Simulation summary

As2 Mg1 (I4122); HSE06; elastic stiffness coefficient c44 27.05 GPa; Poisson's ratio (Hill) 0.292
Ni2BC (C2/m), 2 + 2 superlattice; r2SCAN; density 7.186 g/cm^3; mean nearest-neighbour (NN) spacing 1.770 Å; lattice parameter a 7.180 Å; unit cell dimension b 3.224 Å; unit-cell parameter c 5.616 Å; β (conventional cell) 94.54 degrees
Ge1 Si1 Ti2 (P21/c), 2 + 2 superlattice; r2SCAN; average bond length from Si to its 9 closest atoms 2.591 Å; average bond length from Ge to its 9 closest atoms 2.634 Å
Co4 Nb1 Ta1 (F-43m), 1 + 1 superlattice; r2SCAN; density of states within about 0.4 eV of the Fermi energy 1.388 states/eV per atom
Au1 Cs2 Cu1 Se1 Te1 (Cm), 1 + 1 superlattice; SOGGA (remark: doubtful: it includes the strain energy of another functional's geometry); E_f -0.6 eV/atom
Co3 Pt1 Si4 Zr2 (P-4m2); r2SCAN; E_f -0.8 eV/atom
Ge2 Lu1 Y1 (Pbcm), 2 + 2 superlattice; N12; cell volume per atom 21 Å³ per atom
Au1 In1 Pt2 (I4/mmm); SevenNet-l3i5 (machine-learned potential); bulk elastic modulus 178 GPa
Cu1 Mo1 Nb1 Ti1 (Pmmm), 1 + 1 superlattice; WC; density of states within about 0.4 eV of the Fermi energy 0.888 states/eV per atom
quaternary Heusler MnFeCoGa (F-43m), 1 + 1 superlattice; PBEsol; cell volume per atom 11 Å³ per atom
Au1 Cu1 Hf2 Sc4 (Pmmm), 1 + 1 superlattice; r2SCAN; E_f -0.2 eV/atom
Ir3 Mo1 (P63/mmc); LDA; density of states within about 0.4 eV of the Fermi energy 0.648 states/eV per atom
Al1 K1 O2 (P63/mmc); MACE-MPA-0 (machine-learned potential); cell volume per atom 12 Å³ per atom [lab value: Al1 K1 O2 (Pbca): volume = 14.35 Å³/atom (300 K, diffraction)]
Hf2 Nb1 Si2 Ta1 (Pma2), 1 + 1 superlattice; LDA (remark: doubtful: it includes the strain energy of another functional's geometry); E_f -0.7 eV/atom
FeCoC (P21212), 2 + 2 superlattice; r2SCAN (remark: doubtful: it includes the strain energy of another functional's geometry); E_f 0.2 eV/atom
Ag2 Au1 In1 (P3m1); r2SCAN; density of states within about 0.4 eV of the Fermi energy 0.241 states/eV per atom
Mn1 Rh1 Zn2 (P4/mmm); PBEsol; magnetic moment per atom 1.0 μB/atom
Cd4 Co1 Cu3 (P4/mmm); PET-OMat-S (machine-learned potential); cell volume per atom 16 Å³ per atom
SrMg2Cu (Cmcm); LDA; theoretical band gap 0.0 eV
CaLaTeSe (P4/mmm), 3 + 3 superlattice; vdW-DF-cx (remark: doubtful: it includes the strain energy of another functional's geometry); E_f -1.8 eV/atom
Br3 Cs1 Mn1 (P63/mmc); r2SCAN (remark: not the ground state); max. atomic spin moment ms 4.599 μB [lab value: ordered moment = 3.3 μB (for Mn, extrapolated to 0 K, by neutron scattering)]
A15 Mo3Si; LDA (VWN); theoretical band gap 0.0 eV [lab value: band gap = 0 eV (a metal, no gap)]
Mn2 S1 Se2, freestanding sheet, two layers, parallel, Se over Se; r2SCAN+rVV10+SOC; density of states within about 0.2 eV of the Fermi energy 0.265 states/eV per atom; max. atomic spin moment ms 3.999 μB; largest orbital moment magnitude on any atom 0.014 μB
H2 In2 S1 Se1 (Pm), 2 + 2 superlattice; PET-OMAD-S+D3(BJ) (machine-learned potential) (remark: doubtful: it relaxed to a cell whose proportions differ from the given one's by over 8%); E_f -0.3 eV/atom
Cu4 Mo1 Nb1 Ti6 (Pmmm), 2 + 2 superlattice; HSE06; density of states within about 0.4 eV of the Fermi energy 0.676 states/eV per atom; electron spin polarization in an energy window around EF -2.84 %; max. atomic spin moment ms 1.102 μB
B1 C1 Ni2 Rh4 Sc2 (P4/mmm), 1 + 1 superlattice; r2SCAN; cell volume per atom 13 Å³ per atom
Se4 W1 Zr1 (R3m), 2 + 2 superlattice; r2SCAN+rVV10; density 7.173 g/cm^3; mean nearest-neighbour (NN) spacing 2.615 Å; lattice parameter a 3.491 Å; unit-cell parameter c 77.76 Å; average bond length from Zr to its 6 closest atoms 2.658 Å; average bond length from W to its 6 closest atoms 2.574 Å
Co1 Fe2 Pt3 (P4/mmm); PBEsol+DMFT; theoretical band gap 0.0 eV
B2 CoGa (Pm-3m); LDA; theoretical band gap 0.0 eV
TiCoPdIn (P4/nmm); PBEsol+DMFT; theoretical band gap 0.0 eV
Ba1 Bi1 H1 Mg1 (P4/nmm); DD-r2SCANH; theoretical band gap 1.4 eV
F2 Rb1 Tl1 (Pmma), 4 + 4 superlattice; r2SCAN+rVV10; E_f -2.4 eV/atom